Compound; Space group; System; observed; Method; Volume [Å³/atom]
rhombohedral S; R-3; -1.5% biaxial strain in the (11-20) plane; unstrained S (R-3): volume = 23.56 Å³/atom (183 K, diffraction); HSE06+D3; 25.4
monoclinic AuCl3; P21/c; ε_biax = -1% in the (001) plane; unstrained AuCl3 (P21/c): volume = 26.81 Å³/atom (diffraction); rev-vdW-DF2; 25.7
YCr2Ga2; I4/mmm; -; -; PET-OMat-S (machine-learned potential); 16.8
hexagonal BiF3; P63/mmc; P = 5 GPa; BiF3 (Fm-3m) at ambient pressure: volume = 12.10 Å³/atom (295 K, diffraction); GGA-PBEsol; 12.3